First-principles data

1. magnesite (MgCO3) (space group R-3c): PET-MAD-S 1.6 (machine-learned potential) volume per atom 9.3 Å^3/atom; vs experiment: volume = 9.32 Å³/atom (diffraction)
2. LuCoMnO4 (space group R3m), -4.5% biaxial strain in the (0001) plane: DFT (PBE) volume per atom 11.6 Å^3/atom